First-principles data

PBEsol run on Nb2Zn (space group I4/mcm) finished: bulk modulus = 176 GPa
PBEsol run on HgGa4Bi4Te (space group R3m, no. 160) finished: volume = 32.3 Å³/atom
LDA run on Tl2SCl4IBr (space group I4mm, no. 107) finished: hole mass (harmonic mean over directions) = 0.556 m_e
LDA run on SnCd3Te4 (space group I-42m, no. 121) finished: hole mass (harmonic mean over directions) = 0.548 m_e
r²SCAN run on ordered Mg0.2Cd0.8S0.4Se0.6 (space group R3m, no. 160) finished: lowest optical phonon at the zone centre (negative if imaginary) = 25.46 cm⁻¹, mean lattice thermal conductivity at 300 K = 6.082 W/(m K), lattice thermal conductivity across the c axis at 300 K = 6.688 W/(m K), mean lattice thermal conductivity at 300 K with a single isotope of each element = 6.217 W/(m K)
r²SCAN run on FeSb2 (space group I4/mcm) (remark: doubtful; without LO-TO splitting) finished: highest zone-center phonon frequency = 144 cm-1; vs observed: FeSb2 (orthorhombic Pnnm): highest zone-centre phonon 276.9 cm⁻¹ (single crystal, 5 K, infrared reflectance)
PBEsol run on Ag2PbCl4 (space group C2/m) finished: volume = 26.6 Å³/atom
PET-MAD-S 1.6 (machine-learned potential) run on Mg2YAg3 (space group P4/mmm, no. 123) finished: formation energy = -0.23 eV/atom
r²SCAN run on GaAlNSb (space group P3m1) finished: lowest optical phonon at the zone centre (negative if imaginary) = -37.33 cm⁻¹
HSE06 run on AgSnGaF6 (space group P3, no. 143) finished: mean electron effective mass = 0.83 m_e
PBEsol run on Sc3GaAl2N6 (space group P-3m1, no. 164) finished: mean electron effective mass = 0.40 m_e
HSE06 run on CaCo2SiSb (space group I4mm, no. 107), -2.4% (001) biaxial strain finished: lowest optical phonon at the zone centre (negative if imaginary) = 172.0 cm⁻¹
MACE-MPA-0+D3(BJ) (machine-learned potential) run on ordered In2Si0.5Ge1.5O7 (space group P1, no. 1) finished: volume = 12.9 Å³/atom
AM05 run on PdNi2Ga (space group P4/mmm), -0.8% biaxial strain in the (110) plane finished: density of states within about 0.2 eV of the Fermi level = 0.960 states/eV per atom, mean Fermi velocity = 2.518 10⁵ m/s, spin polarisation near the Fermi level = -35.78 %, largest spin moment on one atom = 0.310 μB, energy relative to the unstrained cell = 1.851 meV/atom, mean in-plane stress, positive in tension = -2.741 GPa
rSCAN run on Sc3CuAl3Si2 (space group P-62m, no. 189) (remark: doubtful: it includes the strain energy of another functional's geometry) finished: formation energy = -0.69 eV/atom
DSH run on Cs5AgCl4 (space group I4/mmm, no. 139), in the unit cell of Cs5AgBr4 finished: calculated smallest direct gap = 2.872 eV